Simulation summary

1. Ga3P2Sb (No. 156): HSE06 (remark: doubtful: the step to a band edge, which was taken from another method's bands, may not hold here) calculated VBM–CBM gap 0.32 eV [measured: Ga3P2Sb (alloy, F-43m): band gap = 1.65 eV (film)]
2. ordered GeS0.5Se0.5, ultrathin sheet: rSCAN electron affinity χ 3.22 eV
3. Cs3Bi2 (C2/c), +1% uniaxial strain along [100]: MACE-MPA-0 (machine-learned potential) total energy per atom referenced to zero strain 0.211 meV per atom, σ (uniaxial, tension positive) 0.122 GPa
4. NbMoN2 (P63/mmc), +3% biaxial strain in the (0001) plane: PET-OMAD-S (machine-learned potential) average volume per atom 10.6 A^3/atom